Ga6N2P3As [P3m1], +1% biaxial strain in the (0001) plane | PBEsol | average volume per atom: 17.7 Å³ per atom
PbPtO4 [I41md] | SevenNet-l3i5 (machine-learned potential) | average volume per atom: 13.1 Å³ per atom
Ga4Al2N3P3 [P3m1] | r²SCAN | average volume per atom: 15.2 Å³ per atom
MgTiRuIr [F-43m], -2% biaxial strain in the (111) plane | OFR2 | average volume per atom: 14.1 Å³ per atom
TlCu2InCl6 [R-3], at 2 GPa | PBEsol | average volume per atom: 24.3 Å³ per atom
Ca3CdF4Cl4 [Pm] | rVV10 | average volume per atom: 20.2 Å³ per atom
Zr3SSe5 [P3m1], at 1 GPa | r2SCAN+D3(BJ) | average volume per atom: 24.3 Å³ per atom
KNbTe2 [P63/mmc] | r²SCAN | average volume per atom: 28.4 Å³ per atom
TiNb2Mo2N5 [P3m1] | r2SCAN+SOC | average volume per atom: 10.3 Å³ per atom
BaCaTe2 [R-3m] | PET-OMAD-S (machine-learned potential) | average volume per atom: 36.3 Å³ per atom
FeRh3Al2 [P4/mmm] | PET-OMat-S (machine-learned potential) | average volume per atom: 13.5 Å³ per atom
CaZnIn [C2/m] | N12 | average volume per atom: 23.2 Å³ per atom
InAl2PAs2 [Imm2] | r²SCAN | average volume per atom: 23.7 Å³ per atom
LiCuSe [F-43m] | r²SCAN | average volume per atom: 16.3 Å³ per atom
YNi2Ga4 [I4/mmm] | HSE06 | average volume per atom: 15.3 Å³ per atom
TiNbMoRu [F-43m] | SCAN | average volume per atom: 15.5 Å³ per atom
Sn7Ge3PbSi [P3m1] | HSE06 | average volume per atom: 31.1 Å³ per atom
MgP4 [P21/c] | r²SCAN | average volume per atom: 19.6 Å³ per atom [expt.: volume = 19.46 Å³/atom (diffraction)]
chalcopyrite MgSiN2 [I-42d], +2% biaxial strain in the (001) plane | r²SCAN | average volume per atom: 10.6 Å³ per atom
CdAg [P4/nmm] | vdW-DF3-opt1 | average volume per atom: 18.6 Å³ per atom [expt.: CdAg (Pm-3m): volume = 18.46 Å³/atom (diffraction)]
NaBC [P-6m2] | r²SCAN | average volume per atom: 9.5 Å³ per atom
Ag2GeSiTe4 [Fmm2] | rMS-RPBEl | average volume per atom: 31.0 Å³ per atom
SrRhCoAs2 [I-4m2] | HSE06 | average volume per atom: 18.6 Å³ per atom
GeF4 [I-43m], at 2 GPa | HSE06+D3 | average volume per atom: 14.1 Å³ per atom [expt.: GeF4 (I-43m) at ambient pressure: volume = 16.50 Å³/atom (diffraction)]